{"compound": "PON", "space_group": "P-62c, No. 190", "method": "DFT-PBEsol", "computed smallest direct gap [eV]": 4.19}
{"compound": "Y2ReTc3", "space_group": "P63/mmc, No. 194", "method": "PET-OMAD, harmonic, on a structure that the potential relaxed and DFT didn't", "wavenumber of the lowest-lying q = 0 optical phonon computed with an ML potential (negative for an unstable mode) [cm^-1]": 71, "highest zone-centre mode wavenumber from an ML force field neglecting LO/TO splitting [cm^-1]": 246, "minimum phonon frequency over cell-doubling q-points with a machine-learned interatomic potential (negative values denote imaginary frequencies) [cm^-1]": 36, "largest imaginary phonon frequency from a machine-learning potential (given as negative, 0 if none) [cm^-1]": 0, "phonon ω_max (MLIP) [cm^-1]": 246, "mean phonon frequency ⟨ω⟩ (MLIP) [cm^-1]": 147}
{"compound": "HoVO4", "space_group": "I41/a, No. 88", "experiment": "HoVO4 (I41/amd): volume = 12.98 Å³/atom (diffraction)", "method": "DFT-PBEsol", "cell volume per atom [Å3/atom]": 11.5}
{"compound": "LiCuZrS3", "space_group": "Cmc21", "method": "r2SCAN, of the electrons alone, at long wavelengths", "RI": 2.846, "birefringence δ": 0.810}
{"compound": "Li4BN2(N3)", "space_group": "P4/mmm, No. 123", "method": "DFT (r2SCAN)", "ρ_calc [g/cm3]": 1.46, "energy relative to competing phases [meV/atom]": 47, "E_coh per atom [eV atom⁻¹]": 4.26}
{"compound": "W2ReB2C2", "space_group": "P63mc, No. 186", "method": "DFT (r2SCAN)", "cell volume per atom [Å3/atom]": 9.8}
{"compound": "CaBe2N2", "space_group": "I4/mcm, No. 140", "method": "DFT (r2SCAN)", "ρ_calc [g/cm3]": 2.73, "energy relative to competing phases [meV/atom]": -92, "E_coh per atom [eV atom⁻¹]": 5.13}
{"compound": "Pr2ScRhO6", "space_group": "P21/c, No. 14", "method": "DFT-PBEsol", "cell volume per atom [Å3/atom]": 12.4}